Tl2U3O8(IO3)4 (P-1): theory against experiment

Volume
- lab: 16.78 Å³/atom (diffraction)
- calculated, r2SCAN meta-GGA: 17.21 Å³/atom